Calculated properties

When HfTiVN3 (P3m1) ((10-10) plane strained biaxially by +1.6%, remaining dimensions unchanged) is calculated with DFT-PBEsol, the mean density of states in a window of roughly ±0.2 eV centred on EF is 0.499 states/eV per atom, the energy difference ΔE with respect to the unstrained lattice is 10.35 meV per atom and the mean in-plane normal stress in the tension-positive convention is 10.50 GPa.
We ran DFT-PBE on Ru2Co4NiPt (P2/m) (+3% biaxial strain in the (010) plane) and found that its magnetic moment is 1.08 μB/atom.
We ran MACE-MPA-0 (machine-learned potential) on GaNbCGe (P3m1) and found that its minimum optical phonon frequency ω_min at the Γ point (imaginary modes negative) is 29.51 cm^-1.
When AlB3N4 (Imm2) (at 3 gigapascals) is calculated with r2SCAN+D3(BJ), the atomic volume is 9.2 Å³/atom.
In experiments on Sb (amorphous) at ambient pressure, the band gap is 0.1 eV. We ran DFT-r2SCAN on antimony (Pm-3m) (at 1 gigapascals) and found that its computed band gap is 0.00 eV.
We ran LAK on ordered AlTe0.25Se0.25S0.5 (P3m1) and found that its effective mass of electrons is 0.83 m_0.
Experiment gives BaSe (Fm-3m) a highest zone-centre phonon of 100 cm⁻¹ (infrared reflection TO mode). When rock-salt BaSe (Fm-3m) is calculated with PET-OMat-S+D3(BJ) (machine-learned potential) (remark: without LO-TO splitting), the maximum zone-center phonon frequency (no LO-TO splitting) is 107 cm^-1.
We ran PET-OMat-S (machine-learned potential) on Sn3As4 (P63/m) and found that its atomic volume is 33.3 Å³/atom.
When Ca2ZnN2 (I4/mmm) (constrained to the Sr2ZnN2 lattice) is calculated with DFT-PBEsol (remark: doubtful), the static dielectric constant is 44.3.
We ran MACE-MPA-0 (machine-learned potential) on Cu2MgHfSe4 (P-3m1) and found that its elastic tensor component C44 is 2.89 GPa and its Poisson's ratio (Hill) is 0.405.
We ran PET-MAD-S 1.6 (machine-learned potential) on Cs2ZrWCl6 (P-3m1) and found that its Hill-averaged shear modulus GH is 13.46 GPa, its Young's modulus E in the Hill approximation is 33.96 GPa, its elastic tensor component C11 is 28.73 GPa, its elastic tensor component C12 is 12.44 GPa, its elastic tensor component C13 is 18.67 GPa and its elastic tensor component C33 is 85.23 GPa.
Experiment gives unstrained BN (F-43m) a volume of 5.91 Å³/atom (diffraction). When w-BN (P63mc) (-1.5% biaxial strain in the (0001) plane) is calculated with GFN1-xTB (tight binding), the atomic volume is 5.7 Å³/atom.